First-principles data

Compound; Symmetry; experiment; Method; Remark; Maximum zone-center phonon frequency (no LO-TO splitting) [1/cm]
MnFeB3; Cmcm; -; r2SCAN; without LO-TO splitting; 889
AlCrSe3; Pnma; -; r2SCAN; without LO-TO splitting; 409
crocoite (PbCrO4); -; highest zone-centre phonon = 879 cm⁻¹ (295 K, Raman scattering); r2SCAN; without LO-TO splitting; 925
PbNiIO6; P312; -; r2SCAN; without LO-TO splitting; 693
Ca6MoO8; I4/mmm; -; r2SCAN+U; without LO-TO splitting; 601
CaNi7O12; Im-3; -; r2SCAN+U; "has imaginary modes; without LO-TO splitting"; 660
YGeF7; P2_1/c; -; r2SCAN; without LO-TO splitting; 695
SrSnVO5; C2/c; -; r2SCAN+U; without LO-TO splitting; 820
Al2TeO6; P42/mnm; -; r2SCAN; without LO-TO splitting; 829
BaPdTe; P6_3/mmc; -; r2SCAN+rVV10; without LO-TO splitting; 143
FeSn(PO4)2; P2_1/m; -; r2SCAN+U; without LO-TO splitting; 1245
Sc2Se3; Fddd; -; r2SCAN; without LO-TO splitting; 298
Sn(IO3)4; P-1; -; r2SCAN+rVV10; without LO-TO splitting; 856
Dy2S3; Pnma; -; r2SCAN; without LO-TO splitting; 350
KHo(CO3)2; C2/c; -; r2SCAN; without LO-TO splitting; 1537
CuMnSnS4; Imma; -; r2SCAN; without LO-TO splitting; 362
BaLaCuS3; Pnma; -; r2SCAN+rVV10; without LO-TO splitting; 300
Mg2MoO4(SeO3); P2_1; -; r2SCAN; without LO-TO splitting; 963
AgBiCr4O14; I4; -; r2SCAN; "has imaginary modes; without LO-TO splitting"; 1013
ZnNi4O5; C2/m; -; r2SCAN+U; without LO-TO splitting; 524
Li5GaO4; Pbca; -; r2SCAN; without LO-TO splitting; 746
La5Si3N9; Cmce; -; r2SCAN; "has imaginary modes; without LO-TO splitting"; 1095
Sr2CuZn2P3; P6_3/mmc; -; r2SCAN; without LO-TO splitting; 308
Cs2Hg3I8; Cm; -; r2SCAN+rVV10; without LO-TO splitting; 158
BaBi(SeO3)2Cl; Cmc2_1; -; r2SCAN; without LO-TO splitting; 822
Ag2NiCr2Se6; C2/m; -; r2SCAN; without LO-TO splitting; 282
Pb2(SeO4)F2; C2/c; -; r2SCAN; without LO-TO splitting; 864
CsUCl4; C2/c; -; r2SCAN+U; without LO-TO splitting; 255
La3SnO6; R-3; -; r2SCAN; "has imaginary modes; without LO-TO splitting"; 568
BaAgAuTe2; Cmme; -; r2SCAN+rVV10; "has imaginary modes; without LO-TO splitting"; 195
WPt2; Immm; -; r2SCAN; without LO-TO splitting; 188
Pd3Te2; Cmcm; -; r2SCAN; without LO-TO splitting; 178